Q: What does SevenNet-0 (machine-learned potential) give for FePdAl$_{2}$ [P4/mmm] (remark: without LO-TO splitting)?
A: The highest zone-center phonon is 374 cm⁻¹.

Q: What does DFT (PBEsol) give for NiFe$_{8}$Pt$_{3}$ [P2/m] (remark: without LO-TO splitting)?
A: The highest zone-center phonon is 284 cm⁻¹.

Task: estimate the MACE-MPA-0 (machine-learned potential) result for TaCoPtAl [F$\bar{4}$3m] (remark: without LO-TO splitting).
Answer: highest zone-center phonon 252 cm⁻¹

Task: estimate the PET-OMat-S (machine-learned potential) result for K2NiF4-type La$_{2}$CoO$_{4}$ (remark: without LO-TO splitting).
Answer: highest zone-center phonon 647 cm⁻¹

Q: What does MACE-MPA-0 (machine-learned potential) give for GaBN$_{2}$ [P3m1] (remark: without LO-TO splitting)?
A: The highest zone-center phonon is 989 cm⁻¹.

Q: What does rigid-ion Morse (force field) give for BaZrGeO$_{5}$ [C2/c] (remark: without LO-TO splitting)?
A: The highest zone-center phonon is 932 cm⁻¹.

Q: What does SevenNet-l3i5 (machine-learned potential) give for IrCu$_{8}$ [I4/mmm] (remark: without LO-TO splitting)?
A: The highest zone-center phonon is 244 cm⁻¹.

Q: What does DFT (PBEsol) give for IrCo2CuGa4 [R-3m] (remark: without LO-TO splitting)?
A: The highest zone-center phonon is 223 cm⁻¹.

Task: estimate the SevenNet-l3i5 (machine-learned potential) result for Sr$_{2}$Ni$_{2}$As$_{2}$N [C2/m] (remark: without LO-TO splitting).
Answer: highest zone-center phonon 828 cm⁻¹

Q: What does PET-MAD-S 1.6+D3(BJ) (machine-learned potential) give for BaYSe$_{2}$H [P4/mmm] (remark: without LO-TO splitting)?
A: The highest zone-center phonon is 1423 cm⁻¹.

Task: estimate the SevenNet-0 (machine-learned potential) result for MgTaAu$_{6}$ [P4/mmm] (remark: without LO-TO splitting).
Answer: highest zone-center phonon 202 cm⁻¹

Task: estimate the HSE06 hybrid DFT result for Fe3As [P63/mmc] (remark: without LO-TO splitting).
Answer: highest zone-center phonon 269 cm⁻¹

Q: What does DFT (PBEsol) give for HfPo [F$\bar{4}$3m] (remark: without LO-TO splitting)?
A: The highest zone-center phonon is 138 cm⁻¹.

Q: What does WC give for Li2MgGeTe4 [I-4] (remark: without LO-TO splitting)?
A: The highest zone-center phonon is 350 cm⁻¹.

Q: What does rVV10 give for C$_{8}$H$_{5}$FN$_{2}$O$_{6}$ [P$\bar{1}$] (remark: without LO-TO splitting)?
A: The highest zone-center phonon is 3145 cm⁻¹.

Task: estimate the GFN1-xTB (tight binding) result for Al$_{2}$GaPAs$_{2}$ [Imm2] (remark: without LO-TO splitting).
Answer: highest zone-center phonon 399 cm⁻¹

Q: What does MACE-MPA-0 (machine-learned potential) give for YOs$_{2}$GeP [I4mm] (remark: without LO-TO splitting)?
A: The highest zone-center phonon is 285 cm⁻¹.

Task: estimate the r2SCAN meta-GGA result for In$_{3}$SnBi [P2$_{1}$/m] (remark: without LO-TO splitting).
Answer: highest zone-center phonon 117 cm⁻¹

Q: What does DFT (PBEsol) give for wolframite InTaO4 [P2/c] (-3% uniaxial strain along [100]) (remark: without LO-TO splitting)?
A: The highest zone-center phonon is 812 cm⁻¹.
As measured, unstrained InTaO4 (P2/c) has a highest zone-centre phonon of 829 cm⁻¹ (powder, Raman scattering).

Task: estimate the SevenNet-0 (machine-learned potential) result for Ag$_{2}$GeTe$_{3}$ [Cmc2$_{1}$] (remark: without LO-TO splitting).
Answer: highest zone-center phonon 212 cm⁻¹

Task: estimate the DFT-LDA result for InMnGaBr$_{6}$ [P312] (remark: without LO-TO splitting).
Answer: highest zone-center phonon 209 cm⁻¹

Q: What does HSEsol give for NiAl2Cu3 [Pmmm] (remark: without LO-TO splitting)?
A: The highest zone-center phonon is 356 cm⁻¹.

Task: estimate the MACE-MPA-0 (machine-learned potential) result for AuGa$_{3}$As$_{2}$Se$_{2}$ [P$\bar{4}$m2] (remark: without LO-TO splitting).
Answer: highest zone-center phonon 245 cm⁻¹

Q: What does DFT (PBEsol) give for KCNS [Pbcm] (+3% strain along [100], no Poisson relaxation) (remark: without LO-TO splitting)?
A: The highest zone-center phonon is 2057 cm⁻¹.